Calculated properties

[r2SCAN+rVV10] Ag2 Ge1 Mg1 S4 (space group Pmn21): formation energy from the elements = -0.6 eV/atom
[r2SCAN] B3 Co1 V1 (space group Cmcm): formation energy from the elements = -0.6 eV/atom
[r2SCAN+U] Ca4 O10 Ti3 (space group Pbca): total magnetic moment per atom = 0.0 Bohr magnetons per atom
[r2SCAN] Ga1 Ni1 Ta4 (space group P4/mcc), (310) surface plane, spin-restricted: E_surf = 3.0 J m⁻²
[r2SCAN] Ca3ScAu4 (space group Im-3m): total magnetic moment per atom = 0.0 Bohr magnetons per atom
[r2SCAN] half-Heusler LiCdP (space group F-43m), (110) surface: E_surf = 0.7 J m⁻²
[r2SCAN] In2GeTe (space group I-42d), (102) surface: E_surf = 0.5 J m⁻²
[r2SCAN] Mg3 Mn1 Te4 (space group P-4m2), (001) surface plane: E_surf = 0.5 J m⁻²
[r2SCAN+DMFT at 600 K with a fixed double counting] Cr3 Rb1 S5 (space group C2/m): magnetic-ion contribution to the states at the poorer edge of the DMFT gap (0 if there is no gap or a wide band sets it) = 49 %, mean long-time local moment on chromium in dynamical mean-field theory = 3.01 Bohr magnetons
[r2SCAN] Ba1 Ge2 O5 (space group Cmce): total magnetic moment per atom = 0.0 Bohr magnetons per atom
[r2SCAN] H2 Li1 O4 P1 (space group Pna21): density ρ = 2.12 g cm⁻³, energy relative to competing phases = -17 meV atom⁻¹, cohesive energy per atom = 4.58 eV/atom [experimental value: density 2.03 g/cm³]
[G₀W₀@HSE06] Ba3 O7 V2 (space group I4/mmm): spin-conserving Eg^dir (G0W0/HSE06) = 2.51 eV, spin splitting of the conduction band edge (HSE06+G0W0) = 0.00 eV, Eg (G0W0/HSE06) = 2.40 eV, valence band edge spin splitting (HSE06+G0W0) = 0.00 eV
[r2SCAN] Os1 Ru1 (space group P-6m2): formation energy from the elements = 0.0 eV/atom
[r2SCAN] Mg1 N2 Ti1 (space group I41/amd): formation energy from the elements = -1.5 eV/atom
[the RPA on the volume (on PBEsol's orbitals)] brizziite (NaSbO3): volume in the random-phase approximation = 12.98 Å^3/atom [experimental value: volume 12.92 Å³/atom (diffraction)]
[r2SCAN] Ca2TiSnGe2O10 (space group P-1): total magnetic moment per atom = 0.0 Bohr magnetons per atom